Simulation summary

At the DFT-r2SCAN level, Cs2SeCl4Br2 [I4/mmm] shows a theoretical minimum direct energy gap of 2.689 eV.
According to DFT-HSE06, AlIn₄CuTe₈ [#111] has a theoretical minimum direct energy gap of 1.178 eV.
At the DSH level, chalcopyrite BeGeN₂ (+1.6% biaxial strain parallel to (100), zero out-of-plane strain) shows a theoretical minimum direct energy gap of 5.091 eV. Experimentally, unstrained BeGeN2 (Pmc21) has a band gap of 4.9 eV (powder, diffuse reflectance).
According to evGW0@r²SCAN, B₃As₂Sb [#156] has a theoretical minimum direct energy gap of 2.428 eV.
According to MS-B86bl, zinc-blende aluminium nitride (uniaxial strain ∥ [001]: +4.5%, transverse dimensions constant) has a theoretical minimum direct energy gap of 3.925 eV. In experiments on AlN (F-43m), the smallest direct gap is 5.93 eV (film, spectroscopic ellipsometry).
According to TM, Mg2ZnO3 [I4/mmm] has a theoretical minimum direct energy gap of 3.438 eV.
According to DFT-r2SCAN, coesite (SiO2) [C2/c] (-0.5% biaxial strain in the (010) plane) has a theoretical minimum direct energy gap of 6.766 eV. As measured, unstrained SiO2 (P42/mnm) has an optical gap of 8.75 eV (single crystal, 290 K, optical absorption threshold).
At the DFT-HSE06 level, SnCa₂GeSe₄ [#10] (-0.75% isotropic strain within the (001) plane) shows a theoretical minimum direct energy gap of 1.529 eV, an E(ε) − E(0) of 0.804 meV per atom and a mean in-plane normal stress in the tension-positive convention of -0.667 GPa.
According to r²SCAN+D3(BJ), GaTlSSe [#186] (+3.6% biaxial strain parallel to (0001), zero out-of-plane strain) has a theoretical minimum direct energy gap of 0.458 eV.
According to HISS, GaAuSSe [#24] has a theoretical minimum direct energy gap of 1.253 eV and a directionally averaged hole effective mass (harmonic mean) of 0.361 m_e.
According to RS-DDH, CsBrF₂ [#166] (-0.75% isotropic strain within the (0001) plane) has a theoretical minimum direct energy gap of 6.881 eV.
At the DFT-HSE06 level, otavite (CdCO3) [R-3c] (at 6 GPa) shows a theoretical minimum direct energy gap of 5.556 eV.
At the LMBJ level, MgSr₂S₃ [#164] (in the Ca₂MgS₃ lattice) shows a theoretical minimum direct energy gap of 4.029 eV.
At the DFT-HSE06 level, Ge₂BiGaTe₅ [#8] (in the Ge₂BiSbTe₅ lattice) shows a theoretical minimum direct energy gap of 0.762 eV.
At the DFT-PBEsol level, TaLaBa₂Se₆ [#148] shows a theoretical minimum direct energy gap of 0.768 eV.
According to DFT-PBEsol, rock-salt BaO [Fm-3m] (+0.8% uniaxial strain along [001]) has a theoretical minimum direct energy gap of 1.821 eV. In the lab, unstrained BaO (NaCl type, Fm-3m) shows a smallest direct gap of 3.98 eV (single crystal, 2 K, direct gap at X point).
At the TM level, Be₃CdS₃Se [#25] (uniaxial [100] strain of -1.5%) shows a theoretical minimum direct energy gap of 2.736 eV.
According to DFT-HSE06, Pb₃BaO₄ [#107] has a theoretical minimum direct energy gap of 3.328 eV.
At the B3PW91 level, ordered Cd₀.₅Hg₀.₅Se [#8] shows a theoretical minimum direct energy gap of 0.907 eV.
According to DFT (LDA), MgBa₂O₃ [#71] has a theoretical minimum direct energy gap of 1.831 eV.
At the GLLB-SC level, 2H-ScCuO2 [P63/mmc] (+2% uniaxial strain along [0001]) shows a theoretical minimum direct energy gap of 4.569 eV. In the lab, unstrained ScCuO2 (3-layer polytype, R-3m) shows an optical gap of 3.88 eV (powder, UV-vis absorption spectra).
According to DFT-HSE06, CaGeF₆ [#225] (in the CaTiF₆ lattice) has a theoretical minimum direct energy gap of 8.462 eV.
According to DD-RSH-CAM, TiZrBa₂N₄ [#99] (+2.4% isotropic strain within the (001) plane) has a theoretical minimum direct energy gap of 2.362 eV.
According to LC-ωPBE, Ba2LaNbO6 [C2/m] (+2% uniaxial strain along [100], other dimensions held) has a theoretical minimum direct energy gap of 10.08 eV, an E(ε) − E(0) of 4.277 meV per atom and a uniaxial stress σ (positive in tension) of 4.174 GPa.